According to DFT (LDA), an ultrathin sheet of SnPt2Se6 has an E_vac − E_VBM of 5.57 eV. According to WC, ZrTiN2 (P-6m2) (started as P-6m2) (remark: doubtful) has an average electron speed at the Fermi level of 4.172 10⁵ m/s. According to r2SCAN+rVV10, VPtSe2Te2 (P2/m) (on the lattice of WPtSe2Te2) has a computed band gap of 0.00 eV. According to SevenNet-0 (machine-learned potential), H2NiSO5 (C2/c) (-1% uniaxial strain along [001]) has a strain energy of 0.233 meV per atom and a uniaxial tensile stress (negative in compression) of -0.766 GPa. According to DFT-PBE, HFeO2 (Cmcm, No. 63) (started as Cmcm) has a magnetic moment of 1.08 μB per atom. At the DFT (LDA) level, SnSi5 (I-4m2, No. 119) shows a θD from elastic constants of 486.8 K. At the BLYP level, SiGe5N8 (Pm) (+1.5% biaxial strain in the (010) plane, other dimensions held) (remark: doubtful) shows a hole eff. mass (directional harmonic avg.) of 3.654 m₀. At the DFT (LDA) level, cubic K3Bi shows a volume per atom of 36.3 Å³/atom. Experiment gives K3Bi (P63/mmc) a volume of 45.17 Å³/atom (diffraction).